Calculated properties

monoclinic Hf3Si3As8 [C2]; PET-OMat-S+D3(BJ) (machine-learned potential); volume 21.7 Å³/atom
MnFeCoIn [F-43m]; DFT (PBEsol); volume 13.0 Å³/atom
wurtzite GaSb [P63mc]; DFT-LDA; volume 28.0 Å³/atom
tetragonal In4Au [I4/mmm]; DFT (PBEsol); volume 23.4 Å³/atom
rhombohedral Al2PBi [R-3m], (0001) in-plane biaxial strain of +2.4%; PET-MAD-S 1.6 (machine-learned potential); volume 21.2 Å³/atom
MgCo2O4 [Pmmn], -1.2% biaxial strain in the (100) plane; r2SCAN+rVV10; volume 9.2 Å³/atom
Cd2ZnTe3 [Imm2], +1.5% uniaxial strain along [001]; MACE-MPA-0 (machine-learned potential); volume 34.4 Å³/atom
orthorhombic Ni5PtFeMn [Amm2]; DFT (PBEsol); volume 11.4 Å³/atom
orthorhombic Ti2ZrBa3O9 [Cmm2]; rigid-ion Morse (force field) (remark: doubtful); volume 13.5 Å³/atom
orthorhombic CoFe3 [Cmmm], -0.75% strain applied along the [001] axis; DFT-LDA; volume 10.4 Å³/atom
CdZnW2O8 [P2], -1.5% uniaxial strain along [010]; DFT-LDA; volume 11.4 Å³/atom
monoclinic Al3InN4 [Pm]; PET-MAD-S 1.6 (machine-learned potential); volume 11.6 Å³/atom
monoclinic SnIn5 [C2/m]; PET-OMat-S (machine-learned potential) (remark: doubtful: it relaxed to a cell whose proportions differ from the given one's by over 8%); volume 27.8 Å³/atom
PtSi [P63/mmc]; PET-OMAD-S (machine-learned potential); volume 15.7 Å³/atom [measured: PtSi (Pnma): volume 14.95 Å³/atom (diffraction)]
Na2PtSi2 [P-3m1]; WC; volume 28.8 Å³/atom
tetragonal FeSr2O3Cl [P4/nmm], spins antiparallel between neighbouring (100) planes; DFT (PBEsol); volume 15.4 Å³/atom [measured: FeSr2O3Cl (P4/nmm): volume 15.72 Å³/atom (diffraction)]
tetragonal GeSb2Te4 (GST124) [I-4m2]; PET-MAD-S 1.6 (machine-learned potential); volume 31.8 Å³/atom
orthorhombic Zn4CdSSe4 [Imm2]; DFT (PBEsol); volume 23.3 Å³/atom
hexagonal CaFCl [P63/mmc], (11-20) in-plane biaxial strain of +1%; PBE+D3(BJ); volume 18.4 Å³/atom [measured: unstrained CaFCl (P4/nmm): volume 17.23 Å³/atom (diffraction)]
rutile TiO2 [P42/mnm], -0.5% biaxial strain in the (001) plane; r2SCAN+D3(BJ); volume 10.3 Å³/atom [measured: unstrained TiO2 (P42/mnm): volume 10.38 Å³/atom (diffraction)]
NbMoN2 [P-6m2]; SevenNet-0 (machine-learned potential); volume 10.8 Å³/atom
tetragonal Cs2HBr [P4/mmm]; SCAN; volume 34.5 Å³/atom
AlBAsSb [R3m], +1.5% biaxial strain in the (0001) plane; r2SCAN meta-GGA; volume 21.8 Å³/atom
tetragonal SnPb3Te4 [P4/mmm], (001) in-plane biaxial strain of +1.2%; PET-OMAD-S (machine-learned potential); volume 33.7 Å³/atom
CuCrTiS4 [Imma], +1% biaxial strain in the (100) plane; DFT (PBEsol); volume 17.0 Å³/atom
trigonal AlGaN2 [P3m1], P3m1 atomic arrangement with 12% mixed pairs; DFT (PBEsol); volume 10.9 Å³/atom
monoclinic SnCSi2O8 [C2], (001) in-plane biaxial strain of -2.25%; MACE-MPA-0 (machine-learned potential); volume 12.3 Å³/atom
rhombohedral In2PAs [R3m], +3% strain applied along the [11-20] axis; GFN1-xTB (tight binding); volume 27.5 Å³/atom
PbF4 [I4/mmm], at 8 GPa; PBEsol+D3(BJ); volume 12.2 Å³/atom [measured: PbF4 (I4/mmm) at ambient pressure: volume 14.48 Å³/atom (diffraction)]
orthorhombic ZrSi (zirconium monosilicide) [Cmmm]; r2SCAN meta-GGA; volume 18.3 Å³/atom [measured: ZrSi (Cmcm): volume 17.49 Å³/atom (diffraction)]
monoclinic Sn2Sb2Se5 [Cm], -1% strain applied along the [100] axis; DFT (PBE); volume 29.2 Å³/atom
GeSi3 [R3m]; SCAN; volume 20.7 Å³/atom